| compound | space group | case | measured | method | remark | result |
|---|---|---|---|---|---|---|
| PtCuPTe2 | Cmc21 | - | - | mBEEF | - | density of states within about 0.2 eV of the Fermi level 0.209 states/eV per atom |
| AlB4NP4 | R3m | at 5 GPa | - | GFN1-xTB (tight binding) | - | density of states within about 0.2 eV of the Fermi level 0.090 states/eV per atom |
| Ir2Ni4In2C | #123 | - | - | SCAN+rVV10 | - | density of states within about 0.2 eV of the Fermi level 0.372 states/eV per atom |
| PuBi | #225 | - | ordered moment 0.5 μB (for Pu) | PBEsol+SOC | - | density of states within about 0.2 eV of the Fermi level 3.603 states/eV per atom; largest spin moment on one atom 4.718 μB; largest orbital moment on one atom, in size 2.964 μB |
| β-Co | - | - | Co (cubic close-packed (fcc), nanocrystalline, Fm-3m): ordered moment 1.8 μB (film, 21.6 nm, for Co, 300 K, SQUID magnetometry) | DFT-PBEsol | - | density of states within about 0.2 eV of the Fermi level 1.127 states/eV per atom; mean Fermi velocity 3.792 10⁵ m/s; spin polarisation near the Fermi level -73.75 %; largest spin moment on one atom 1.701 μB |
| TiCr5Ga2 | #115 | - | - | rev-vdW-DF2 | - | density of states within about 0.2 eV of the Fermi level 0.805 states/eV per atom |
| Cu2HgSnS2Te2 | #5 | - | - | DFT (LDA) | - | density of states within about 0.2 eV of the Fermi level 0.065 states/eV per atom |
| Sc2ZrPd | #123 | +1% biaxial strain in the (001) plane | - | optB86b-vdW | doubtful: the average over energy may be far from the value at the Fermi level itself, and can even change the other way | density of states within about 0.2 eV of the Fermi level 1.147 states/eV per atom |
| Ni5Pd | #123 | spins ferromagnetic | - | MS-B86bl | - | density of states within about 0.2 eV of the Fermi level 1.232 states/eV per atom; spin polarisation near the Fermi level -73.83 %; largest spin moment on one atom 0.769 μB |
| Co4PdFe | #25 | - | - | DFT-PBEsol | - | density of states within about 0.2 eV of the Fermi level 0.940 states/eV per atom; spin polarisation near the Fermi level -69.91 %; largest spin moment on one atom 2.699 μB; orbital moment of the most magnetic element 0.060 μB; shear modulus (Hill average) 94.91 GPa; Young's modulus (Hill average) 249.0 GPa |
| ordered Hf3Al0.5Ga0.5N | #38 | -0.8% uniaxial strain along [001] | - | DFT-PBEsol | - | density of states within about 0.2 eV of the Fermi level 0.468 states/eV per atom; energy relative to the unstrained cell 0.607 meV/atom; uniaxial stress, positive in tension -1.490 GPa |
| RuCo2NiAl4 | #123 | +2.4% biaxial strain in the (100) plane, other dimensions held | - | DFT-PBEsol | - | density of states within about 0.2 eV of the Fermi level 0.479 states/eV per atom; largest spin moment on one atom 0.186 μB; energy relative to the unstrained cell 17.48 meV/atom; mean in-plane stress, positive in tension 9.276 GPa |
| Mg4Au3Ga | #166 | - | - | MS-PBEl | - | density of states within about 0.2 eV of the Fermi level 0.281 states/eV per atom |
| MoFe2Pt3 | #123 | -2.4% biaxial strain in the (001) plane | - | DFT (LDA) | - | density of states within about 0.2 eV of the Fermi level 0.772 states/eV per atom; spin polarisation near the Fermi level -3.51 %; largest spin moment on one atom 2.655 μB |
| Nb2Ni | #69 | on the lattice of Nb2Pd | - | rVV10 | - | density of states within about 0.2 eV of the Fermi level 1.003 states/eV per atom; mean Fermi velocity 3.799 10⁵ m/s |
| Pt5Ag | #123 | +1.6% biaxial strain in the (100) plane, other dimensions held | - | DFT (LDA) | - | density of states within about 0.2 eV of the Fermi level 1.438 states/eV per atom; energy relative to the unstrained cell 13.30 meV/atom; mean in-plane stress, positive in tension 8.434 GPa |
| Ta3VCo2 | #42 | - | - | optPBE-vdW | - | density of states within about 0.2 eV of the Fermi level 0.956 states/eV per atom |
| Re2GaC | #194 | at 10 GPa | - | DFT-r2SCAN | - | density of states within about 0.2 eV of the Fermi level 0.740 states/eV per atom |
| PtAgIr6 | P4/mmm | - | - | r²SCAN-L | - | density of states within about 0.2 eV of the Fermi level 1.588 states/eV per atom |
| BePb4S5 | #166 | - | - | DFT-r2SCAN | - | density of states within about 0.2 eV of the Fermi level 0.015 states/eV per atom |
| CoAuCu3In | #156 | on the lattice of PdAuCu3In | - | DFT-r2SCAN | - | density of states within about 0.2 eV of the Fermi level 0.369 states/eV per atom; spin polarisation near the Fermi level -21.08 %; largest spin moment on one atom 1.972 μB |
| ordered SrMg0.5Hg1.5 | #8 | - | - | DFT (LDA) | - | density of states within about 0.2 eV of the Fermi level 0.656 states/eV per atom |
| HfRu3C | #221 | +1.6% biaxial strain in the (110) plane, other dimensions held | - | DFT-r2SCAN | - | density of states within about 0.2 eV of the Fermi level 0.285 states/eV per atom; energy relative to the unstrained cell 13.82 meV/atom; mean in-plane stress, positive in tension 10.05 GPa |
| MnAu2Ag6 | P-1 | +2% uniaxial strain along [100] | - | DFT-PBEsol | - | density of states within about 0.2 eV of the Fermi level 0.344 states/eV per atom; spin polarisation near the Fermi level -19.78 %; largest spin moment on one atom 4.100 μB; energy relative to the unstrained cell 1.329 meV/atom; uniaxial stress, positive in tension 1.356 GPa |